DFT results

Task: estimate the DFT (PBEsol) result for NaPF4 in Cmcm.
Answer: volume 15 Å³ per atom

Task: estimate the revPBE result for L21 Ni$_2$MnSn.
Answer: density of states within about 0.2 eV of the Fermi level 0.604 states/eV per atom, mean Fermi velocity 4.717 10⁵ m/s, spin polarisation near the Fermi level -25.38 % and largest spin moment on one atom 3.664 μB

Q: What does r2SCAN+rVV10 give for YGaN$_2$ in P$\bar{4}$m2, no. 115?
A: The hole mass (harmonic mean over directions) is 1.438 m_e.

Q: What does DFT (PBE) give for LaCrGe$_3$ in P6$_3$/mmc, no. 194 (+1.5% isotropic strain within the (11$\bar{2}$0) plane)?
A: The density of states within about 0.2 eV of the Fermi level is 0.428 states/eV per atom, the spin polarisation near the Fermi level is -35.44 %, the largest spin moment on one atom is 1.540 μB, the energy relative to the unstrained cell is 4.803 meV/atom and the mean in-plane stress, positive in tension is 2.714 GPa.
In experiments on unstrained LaCrGe3 (hexagonal perovskite, P63/mmc), the ordered moment is 1.4 μB (for Cr, 5 K, neutron powder diffraction).

Task: estimate the SevenNet-0 (machine-learned potential) result for Na3RbF4 in Imma (Imma order with 50% unlike pairs).
Answer: energy of formation -2.6 eV per atom

Task: estimate the DFT (PBE) result for GaAl6BP8 in P-42m.
Answer: hole mass (harmonic mean over directions) 0.327 m_e

Task: estimate the DFT (PBEsol) result for Ca$_3$P$_2$ in P$\bar{3}$m1, no. 164 (uniaxial [11$\bar{2}$0] strain of -1%).
Answer: hole mass (harmonic mean over directions) 0.463 m_e, energy relative to the unstrained cell 0.166 meV/atom and uniaxial stress, positive in tension -0.269 GPa

Q: What does DFT (PBE) give for YFe2SiC in Cmcm?
A: The volume is 13 Å³ per atom.

Task: estimate the r2SCAN meta-GGA result for K$_4$ZnAsP in R3m, no. 160 (uniaxial [11$\bar{2}$0] strain of +1.5%).
Answer: energy relative to the unstrained cell 0.625 meV/atom and uniaxial stress, positive in tension 0.415 GPa

Task: estimate the B3LYP result for gamma-Sn$_3$N$_4$.
Answer: calculated band gap 2.0 eV
Experiment gives it a band gap of 1.55 eV (γ, spinel).

Task: estimate the WC result for PdPb$_2$ in I4/mcm, no. 140 (pressurized to 2 GPa).
Answer: density of states within about 0.2 eV of the Fermi level 0.478 states/eV per atom

Q: What does revPBE give for Sn3Si5 in P3m1?
A: The density of states within about 0.2 eV of the Fermi level is 0.229 states/eV per atom.

Q: What does DFT (PBEsol) give for PbSiCSn in P3m1, no. 156?
A: The density of states within about 0.2 eV of the Fermi level is 0.305 states/eV per atom and the mean Fermi velocity is 7.929 10⁵ m/s.

Q: What does DFT (PBEsol) give for TiSiC$_2$ in P6$_3$mc, no. 186 (pressurized to 4 GPa)?
A: The volume is 11 Å³ per atom.

Q: What does MEAM (force field) give for wurtzite AlN (uniaxial [0001] strain of +1%)?
A: The volume is 10 Å³ per atom.
Experimentally, unstrained AlN (P63mc) has a volume of 10.43 Å³/atom (diffraction).

Q: What does vdW-DF-cx give for NbCo6Ge4Si2 in P-6m2?
A: The volume is 12 Å³ per atom.